ε-InSe [P-6m2, No. 187], Sr atom occupying an In lattice site (site 2 of 2), sublattice concentration 1/16; HSE06+D3; lattice parameter a: 4.070 angstrom; unit cell dimension c: 17.24 angstrom; avg. dopant–NN distance (4 neighbors): 2.987 angstrom; change in average atomic volume: 2.700 %
CaAg6In6 [C2/m]; r2SCAN+SOC; density of states within about 0.4 eV of the Fermi energy: 0.319 states/eV per atom
AsSeCl [P63mc], sheet, 3 layers; mTASK (remark: doubtful); work function Φ: 7.0 eV
Ni3Fe [P4/mmm], (110) surface, 3.5 Å film; HSE06; density of states within about 0.2 eV of the Fermi energy: 0.168 states/eV per atom; spin polarization near the Fermi level: 69.91 %; largest atomic spin magnetic moment: 3.350 Bohr magnetons
HfZr2TiS8 [Pm, No. 6], free-standing 2D crystal, 1L; PET-MAD-S 1.6+D3(BJ) (machine-learned potential); energy of cleavage: 0.4 J m-2
La2Pd2O5 [P42/m], (110) surface, 9.4 Å film; HSE06; computed energy band gap: 2.3 eV
Na2LiRhH6 [Fm-3m, No. 225], (1 1 0) surface, slab thickness = 7.6 Å; GW (G₀W₀@r2SCAN); computed energy band gap: 5.2 eV
CsAsH [C2/m, No. 12], (0 1 0) surface, slab thickness = 5.6 Å; HSE06; surface energy per unit area: 0.2 J m-2
KZnP [P63/mmc], Sn substituting for P, 1 in 8; GAM (remark: doubtful: the moment doesn't fit the electron count, so bands are partly filled on this k-mesh); computed HOMO-LUMO gap: 0.000 eV
Zr2Sc16As6P9S3 [P-1, No. 2], intermediate pair; HSE06 (remark: doubtful: it includes the strain energy of another functional's geometry); energy of the pair relative to the two isolated defects: -0.042 eV
DyAgSb2 [P4/nmm]; PBEsol; lattice parameter a: 4.305 angstrom; unit cell dimension c: 10.12 angstrom; mass density: 9.101 g/cm^3; average distance from each atom to its closest neighbor: 2.969 angstrom; smallest interatomic separation: 2.846 angstrom [measured: a = 4.266, c = 10.454 Å (diffraction)]
HfSn3S8 [Pm, No. 6], Nb atom occupying a Sn lattice site (site 2 of 3), sublattice concentration 1/6; LDA (remark: doubtful); net spin magnetic moment per cell: 0.313 Bohr magnetons; largest atomic spin magnetic moment: 0.145 Bohr magnetons
RuAg2Zn5 [C2/m], Mg substituting for Zn (next to 4 Ru and 8 Zn), 1 in 20; PBEsol; substitution energy E_sub: 0.1 eV
Y2FeGa6 [Fm-3m, No. 225]; PBEsol; lowest Γ-point phonon frequency excluding acoustic modes (imaginary reported as negative): 95.36 cm-1
Nb2CoSi2 [C2/m]; PBEsol; formation energy per atom: -0.7 eV/atom
MgAu5As [P4/mmm], neutral Au vacancy (10-fold site), 28-atom cell; r2SCAN; density of states within about 0.4 eV of the Fermi energy: 0.358 states/eV per atom
Fe2Co4CGe2 [I4/mmm, No. 139], (1 0 1) surface, slab thickness = 8.3 Å; PBEsol; average distance from each atom to its closest neighbor: 1.982 angstrom; height difference between the highest and lowest nuclei in the film: 6.604 angstrom; smallest interatomic separation: 1.837 angstrom
BeZnGe2N4 [Ama2, No. 40]; vdW-DF2; harmonic mean of the directional hole effective masses: 0.656 m_e
Heusler TmPd2In; r2SCAN; density of states within about 0.4 eV of the Fermi energy: 1.476 states/eV per atom; spin polarization near the Fermi level: -68.06 %; largest atomic spin magnetic moment: 1.659 Bohr magnetons
La9In3N2 [P-3m1]; HISS; density of states within about 0.4 eV of the Fermi energy: 0.541 states/eV per atom
VOF [P4_12_12, No. 92], (0 0 1) surface, slab thickness = 7.6 Å; WC; computed energy band gap: 0.0 eV
InAl2Ga2Sb5 [Imm2, No. 44]; r2SCAN; mean atomic volume: 30 A^3/atom
alpha-NbO2, neutral Nb vacancy (site 2 of 2), 48-atom host supercell, O-rich regime; PBEsol (remark: doubtful: the cell isn't fully relaxed); defect formation energy: -5.1 eV
NbNi8 [I4/mmm]; r2SCAN (remark: doubtful); formation energy per atom: -0.1 eV/atom